Simulation summary

Formula & Space group & System & Functional & Mean atomic volume [Å3/atom] & experiment \\
\hline
hexagonal AlCu & No. 187 & +2% strain applied along the [11̄00] axis & LDA & 12.9 & unstrained AlCu (C2/m): volume = 14.03 Å³/atom (diffraction) \\
fluorite-type NiSi₂ & - & +2.4% strain applied along the [001] axis & GGA-PBE & 13.5 & unstrained NiSi2 (Fm-3m): volume = 13.17 Å³/atom (diffraction) \\